First-principles data

formula; space group; system; functional; remark; result; measured
BiSb; Pm-3m; -; r2SCAN+SOC; doubtful; density of states N(E) averaged over approximately E_F ± 0.4 eV 0.598 states/eV per atom; -
WSeTe; -; neutral Se-on-Te antisite in a sheet, under +1.2% of biaxial strain in its plane, 36-atom cell; r2SCAN+rVV10; -; "theoretical maximum bandgap in the neighbourhood of the Fermi energy 1.425 eV; theoretical energy gap between occupied and unoccupied states 1.425 eV"; -
wurtzite AlSb; P63mc; -; HSE06@PBE; -; theoretical direct band gap 1.514 eV; AlSb (zincblende, F-43m): smallest direct gap 2.3 eV (295 K, critical point E0, electroreflectance)
NaLiTaNbS6; R3; -; DFT-PBE; -; mean atomic volume 20.8 A^3/atom; -
rammelsbergite (NiAs2); Pnnm; palladium atom occupying a nickel lattice site (Pd_Ni), 1 in 8; rSCAN; doubtful: it includes the strain energy of another functional's geometry; ΔE_sub -0.02 eV; -
rock-salt InN; Fm-3m; -; DFT-PBE; -; mean atomic volume 13.3 A^3/atom; InN (P63mc): volume 15.39 Å³/atom (diffraction)
Ni3S4; Fd-3m; Ga substituting for Ni (6-fold site), 8.33% Ga; DFT-PBE; -; "a 9.520 Å; doped-site bond distance d_avg, averaged over the 6 nearest neighbours 2.409 Å; volumetric strain based on volume per atom 2.012 %"; -
Al2InB3SbAs5; Cm; -; DFT-PBEsol; doubtful: the gap is so narrow that the bands may be inverted; directionally averaged hole effective mass (harmonic mean) 0.188 m_e; -
ordered Ta0.5Nb0.5C; R-3m; phosphorus atom occupying a carbon lattice site (P_C), 1 in 14; DFT-PBEsol; -; ΔE_sub 1.46 eV; -
(010) orthorhombic PdS2 surface; -; 11.2 Å film; DFT-PBE; doubtful: it includes the strain energy of another functional's geometry; γ_surf 0.56 J m-2; -
rock-salt LaTe; Fm-3m; (110) surface, 9.0 Å film; rVV10; doubtful; density of states N(E) averaged over approximately E_F ± 0.2 eV 0.872 states/eV per atom; -
TaNbN2; Cmc21; (110) surface, 8.2 Å film; DFT (r2SCAN); -; "average nearest-neighbor distance 2.115 Å; vertical distance between the film's topmost and bottommost nuclei 7.130 Å; separation of the closest pair of atoms 1.975 Å"; -